First-principles data

Calculations on WTi₃O₈ (space group P2/m, monoclinic) with PBEsol yield a DOS within ~0.4 eV of E_F of 0.452 states/eV per atom. With PET-MAD-S 1.6 (machine-learned potential), we obtain for the (110) surface of TiVMoPt (space group F-43m) (6.5 Å film) a surface energy per unit area of 2.55 J/m2. With r2SCAN+D3(BJ), we obtain for an atomically thin sheet of ordered W₀.₄Mo₀.₆SSe (space group Cm, monoclinic) (N = 2 layers) (remark: doubtful) a valence band maximum below the vacuum level of 5.52 eV. With GAM, we obtain for Ni₈Sb (space group I4/mmm, tetragonal) a magnetic moment per atom of 0.29 μB per atom. Calculations on a (101)-oriented HfTa₄Si₃ surface (space group I4/mcm, tetragonal) (slab thickness = 11.3 Å) with optB88-vdW yield a work function of 3.96 eV. Calculations on Si substituting for Ge (site 4 of 4) in Gd2Ge2O7 (space group P1) (1 in 8) with PBEsol yield a total magnetic moment per cell of 56 Bohr magnetons and a maximum site-projected spin moment of 6.878 Bohr magnetons. With r2SCAN+SOC, we obtain for a neutral Mg interstitial in Ba2MgAu4Ge3 (space group P-4m2) (30-atom cell, from the pure elements) (remark: doubtful: it includes the strain energy of another functional's geometry) a ΔE_f of 0.95 eV. With HSE06, we obtain for a neutral vacant Zr site (Vac_{Zr}) in ZrNi₄P₂ (space group P4₂/mnm, tetragonal) (28-atom cell, chemical potentials of the pure elements) (remark: doubtful: it includes the strain energy of another functional's geometry) a ΔE_f of 4.15 eV. With v2-sregTM, we obtain for a (100)-oriented Cd₄FeOSe₄ surface (space group I4̄, tetragonal) (slab thickness = 18.1 Å) a magnetic moment per atom of 0.40 μB per atom. Calculations on a neutral Ti antisite on the Cu site (Ti_{Cu}) in Ti₂CuAl (space group Pmmm, orthorhombic) (32-atom cell, chemical potentials of the pure elements) with PBEsol yield a ΔE_f of 0.57 eV. With HISS, we obtain for Co substituting for Hf in HfO2 (space group P42/nmc) (12.5% Co) a computed HOMO-LUMO energy gap ΔE_HL of 3.285 eV, a total magnetic moment per cell of 5 Bohr magnetons and a maximum site-projected spin moment of 3.365 Bohr magnetons. Calculations on a neutral vacant O site (Vac_{O}) (site 2 of 4) in Lu₂Si₂O₇ (space group P4₁2₁2, tetragonal) (44-atom cell, chemical potentials of the pure elements) with PBEsol yield a ΔE_f of 6.13 eV. With r2SCAN, we obtain for Ge substituting for Ga in Sr3Ga2P4 (space group C2/c) (1 in 8) a cell length a of 13.21 Å, a b lattice parameter of 10.27 Å, a unit-cell parameter c of 6.643 Å, an average distance from the impurity site to the 4 nearest atoms of 2.449 Å and a ΔV/V (per-atom volumes) of 0.292 %. Calculations on RbCo₂Se₂ (space group I4/mmm, tetragonal) with PBEsol+DMFT yield a maximum PM-phase persistent d-shell moment of 0.655 Bohr magnetons, a maximum equal-time d-shell moment of 1.581 Bohr magnetons and a quasiparticle mass enhancement of 1.888. With PBEsol, we obtain for a (0001)-oriented slab of Ta₂Nb₅ (approx. thickness: 13 Å, orientation: {111} (parent cubic basis), substitution: Mo for outermost Ta) a DOS within ~0.2 eV of E_F of 1.168 states/eV per atom. Calculations on a (100)-oriented LaYO₂Te surface (space group I4mm, tetragonal) (slab thickness = 4.0 Å) with HSE06 yield a valence band maximum below the vacuum level of 4.26 eV. With M06-SX, we obtain for Hf₃TaNb₃C₇ (space group Cm, monoclinic) a DOS within ~0.4 eV of E_F of 0.182 states/eV per atom. With r2SCAN, we obtain for a (010)-oriented RhPd₅ surface (space group Cmmm, orthorhombic) (slab thickness = 5.8 Å) a DOS within ~0.2 eV of E_F of 2.097 states/eV per atom. With SG4, we obtain for Al substituting for Ge (site 1 of 3) in Sr4SiGe3 (space group Pmm2) (1 in 12) a DOS within ~0.4 eV of E_F of 0.419 states/eV per atom. Calculations on a Sb-on-Si substitution (Sb_{Si}) in zircon-type ZrSiO₄ (site fraction 1/6) with HSE06 (remark: doubtful: the cell isn't fully relaxed) yield a ΔE_sub of 8.68 eV. With TM, we obtain for Al₂Ti₂GeO₉ (space group C2/m, monoclinic) (remark: doubtful: it includes the strain energy of another functional's geometry) a ΔH_f of -2.63 eV atom⁻¹. Calculations on a (112̄0)-oriented WB₂ surface (space group R3̄m, rhombohedral) (slab thickness = 11.7 Å) with HISS+SOC yield a computed energy gap of 0.00 eV. As measured, bulk WB2 (P63/mmc) has a band gap of 0 eV (metallic, no gap). Calculations on a (010)-oriented Rb₂CdSbH surface (space group P2₁/m, monoclinic) (slab thickness = 9.4 Å) with r2SCAN yield a surface energy per unit area of 0.30 J/m2. With PBEsol, we obtain for a Sn-on-In substitution (Sn_{In}) in CrCo₂In Heusler alloy (site fraction 1/8) a DOS within ~0.4 eV of E_F of 1.102 states/eV per atom, a spin polarisation near the Fermi level of 67.57 %, a total magnetic moment per cell of 25.81 Bohr magnetons and a maximum site-projected spin moment of 1.834 Bohr magnetons.